DFT results

A neutral O-site vacancy (V_O) (3-fold site) in orthorhombic strontium carbonate (Imm2) (30-atom supercell) was studied in N12, where its computed largest spacing between adjacent energy levels near the Fermi level equals 3.406 eV and its computed occupied-unoccupied gap equals 3.406 eV.
Within PBEsol, Ti substituting for Sr in SrWO4 (C2/c) (1 in 4) is found to have a computed largest spacing between adjacent energy levels near the Fermi level of 3.080 eV and a computed occupied-unoccupied gap of 0.152 eV.
MgCd2Zn4S7 (Cm) was studied in HSE06, where its computed largest spacing between adjacent energy levels near the Fermi level equals 2.967 eV and its computed occupied-unoccupied gap equals 2.967 eV.
indium(III) antimonide was studied in HSE06, where its computed largest spacing between adjacent energy levels near the Fermi level equals 0.368 eV and its computed occupied-unoccupied gap equals 0.368 eV. Measurements on it find a band gap of 0.17 eV (zincblende, 300 K).
Within LDA, a neutral Te vacancy (site 2 of 2) in Ba4SeTe3 (Cmmm) (32-atom cell) (remark: doubtful: the moment doesn't fit the electron count, so bands are partly filled on this k-mesh) is found to have a computed largest spacing between adjacent energy levels near the Fermi level of 1.296 eV and a computed occupied-unoccupied gap of 0.000 eV.
Within LDA, chalcopyrite zinc tin diphosphide is found to have a computed largest spacing between adjacent energy levels near the Fermi level of 0.703 eV and a computed occupied-unoccupied gap of 0.703 eV. In the lab, it shows a band gap of 1.45 eV (chalcopyrite, 300 K, direct, undoped).
Within LDA, a substitutional Se impurity at the S site (Se_S) (1-fold site) in orthorhombic PbN2S2 (P2_12_12_1) (on 1 of 16 sublattice sites) is found to have a computed largest spacing between adjacent energy levels near the Fermi level of 0.809 eV and a computed occupied-unoccupied gap of 0.809 eV.
Within r²SCANh+SOC, Ag substituting for Cu in CuAu-ordered CuInS2 (P-4m2) (12.5% Ag) is found to have a computed largest spacing between adjacent energy levels near the Fermi level of 0.995 eV and a computed occupied-unoccupied gap of 0.995 eV. Experiment gives undoped CuInS2 (tetragonal, I-42d) a band gap of 1.5 eV (direct).
Within r²SCAN+rVV10, a substitutional Al impurity at the Mn site (Al_Mn) (9-fold site) in triclinic Ca2Mn2O2SSe (P1) (on 1 of 8 sublattice sites) is found to have a computed largest spacing between adjacent energy levels near the Fermi level of 1.990 eV and a computed occupied-unoccupied gap of 0.000 eV.
Sb substituting for P in PNO (I212121) (1 in 12) was studied in HSE06, where its computed largest spacing between adjacent energy levels near the Fermi level equals 4.662 eV and its computed occupied-unoccupied gap equals 4.662 eV.
Within r²SCAN+D3(BJ), Mg3Sn2ZnO6 (Pm) is found to have a computed largest spacing between adjacent energy levels near the Fermi level of 2.387 eV and a computed occupied-unoccupied gap of 2.387 eV.
A substitutional Cu impurity at the Zn site (Cu_Zn) (site 1 of 3) in orthorhombic Mg2Zn5O7 (Imm2) (on 1 of 10 sublattice sites) was studied in HSE06, where its computed largest spacing between adjacent energy levels near the Fermi level equals 2.765 eV, its computed occupied-unoccupied gap equals 2.765 eV, its net spin magnetic moment per cell equals 1 μB and its maximum spin magnetic moment on a single atom equals 0.764 μB.
A substitutional Pb impurity at the Bi site (Pb_Bi) (site 1 of 4) in triclinic bismuth(I) bromide (P-1) (on 1 of 16 sublattice sites) was studied in MGGAC (remark: doubtful), where its computed largest spacing between adjacent energy levels near the Fermi level equals 0.503 eV. Experiment gives undoped BiBr (C2/m) a band gap of 0.26 eV (4.2 K, scanning tunnelling spectroscopy away from step edges).
Within HISS, Pb3Zr2TiO9 (Amm2) is found to have a computed largest spacing between adjacent energy levels near the Fermi level of 4.298 eV and a computed occupied-unoccupied gap of 4.298 eV.
MnC6N6H8O2 (C2/m) was studied in sX-LDA, where its computed largest spacing between adjacent energy levels near the Fermi level equals 5.474 eV, its computed occupied-unoccupied gap equals 5.474 eV and its maximum spin magnetic moment on a single atom equals 4.688 μB.
Within HSE06, a substitutional Hf impurity at the Ta site (Hf_Ta) in triclinic copper(II) tantalate (P-1) (on 1 of 8 sublattice sites) (remark: not the ground state; doubtful) is found to have a computed largest spacing between adjacent energy levels near the Fermi level of 2.082 eV. When undoped CuTa2O6 (phase not stated) is measured, the band gap is 2.4 eV.
Ge substituting for As in Na3AsSe3 (R3c) (1 in 4) was studied in PBE0 (remark: doubtful), where its computed largest spacing between adjacent energy levels near the Fermi level equals 1.935 eV.
A substitutional Pb impurity at the Ag site (Pb_Ag) in α-silver gallate (R-3m) (on 1 of 7 sublattice sites) was studied in TPSSh (remark: doubtful: a hybrid seldom loses a moment, so this one has probably kept a false state from its start), where its computed largest spacing between adjacent energy levels near the Fermi level equals 1.773 eV, its computed occupied-unoccupied gap equals 0.000 eV, its net spin magnetic moment per cell equals 0.000 μB and its maximum spin magnetic moment on a single atom equals 0.000 μB. Measurements on undoped AgGaO2 (α, delafossite, R-3m) find a band gap of 2.38 eV.
Within HSE06, a neutral Ca interstitial in Ca3STe2 (P-3m1) (24-atom cell) (remark: doubtful: the moment doesn't fit the electron count, so bands are partly filled on this k-mesh) is found to have a computed largest spacing between adjacent energy levels near the Fermi level of 1.706 eV, a computed occupied-unoccupied gap of 0.000 eV, a net spin magnetic moment per cell of 1 μB and a maximum spin magnetic moment on a single atom of 0.078 μB.
rhombohedral Ti5Pt5Ge3Si2 (R3m) was studied in HSE06, where its computed largest spacing between adjacent energy levels near the Fermi level equals 1.655 eV and its computed occupied-unoccupied gap equals 1.655 eV.
Within HSE06, a substitutional Na impurity at the Li site (Na_Li) (site 1 of 2) in tetragonal Li2BeSiTe4 (I-4) (on 1 of 8 sublattice sites) is found to have a computed largest spacing between adjacent energy levels near the Fermi level of 2.239 eV and a computed occupied-unoccupied gap of 2.239 eV.
Within HSE06+D3(BJ), triclinic Cu2As2ClF9 (P1) (near configuration) (remark: not the ground state; doubtful) is found to have a computed largest spacing between adjacent energy levels near the Fermi level of 3.952 eV.
Within HISS, a substitutional In impurity at the Sn site (In_Sn) in chalcopyrite cadmium tin diarsenide (on 1 of 8 sublattice sites) is found to have a computed largest spacing between adjacent energy levels near the Fermi level of 0.645 eV and a computed occupied-unoccupied gap of 0.000 eV. As measured, undoped CdSnAs2 (chalcopyrite, I-42d) has a band gap of 0.26 eV (0 K).
tetragonal Sr2Cu2SSeF2 (P4mm) was studied in HISS, where its computed largest spacing between adjacent energy levels near the Fermi level equals 3.157 eV and its computed occupied-unoccupied gap equals 3.157 eV.
A neutral O-site vacancy (V_O) (site 3 of 8) in monoclinic Mg3Al2GeO8 (Cm) (28-atom supercell) was studied in RS-DDH, where its computed largest spacing between adjacent energy levels near the Fermi level equals 5.374 eV and its computed occupied-unoccupied gap equals 5.374 eV.
Hf3TiS8 (P2) was studied in MS0, where its computed largest spacing between adjacent energy levels near the Fermi level equals 0.956 eV and its computed occupied-unoccupied gap equals 0.956 eV.
Within HSE06, Ni substituting for In in hexagonal InGaO3 (P63/mmc) (1 in 6) (remark: doubtful: the run may have ended in a false, metastable or unconverged electronic or spin state) is found to have a computed largest spacing between adjacent energy levels near the Fermi level of 1.454 eV and a computed occupied-unoccupied gap of 1.454 eV. Measurements on undoped InGaO3 (β-Ga2O3 type, C2/m) find a band gap of 3.3 eV (approximate).
orthorhombic barium hafnium sulfide (Cmmm) was studied in r²SCAN+D3(BJ), where its computed largest spacing between adjacent energy levels near the Fermi level equals 1.136 eV and its computed occupied-unoccupied gap equals 1.136 eV.
Within HSE06, scheelite hafnium germanate is found to have a computed largest spacing between adjacent energy levels near the Fermi level of 6.230 eV and a computed occupied-unoccupied gap of 6.230 eV.
Within GW (G0W0 from r²SCAN), a neutral Si-site vacancy (V_Si) in monoclinic calcium aluminum silicon nitride (P2_1) (36-atom supercell) is found to have a computed largest spacing between adjacent energy levels near the Fermi level of 2.418 eV and a computed occupied-unoccupied gap of 1.385 eV. Measurements on undoped CaAlSiN3 (orthorhombic, Cmc21) find a band gap of 4.91 eV.
Within HSE06, an isolated sheet of palladium dichloride is found to have a computed largest spacing between adjacent energy levels near the Fermi level of 2.579 eV and a computed occupied-unoccupied gap of 2.579 eV.
Within WC, a substitutional As impurity at the Bi site (As_Bi) (site 1 of 2) in orthorhombic bismuth tetroxide (Pnna) (on 1 of 16 sublattice sites) is found to have a computed largest spacing between adjacent energy levels near the Fermi level of 0.963 eV and a computed occupied-unoccupied gap of 0.963 eV. As measured, undoped BiO2 (C2/c) has an optical gap of 2.0 eV (at an unstated temperature).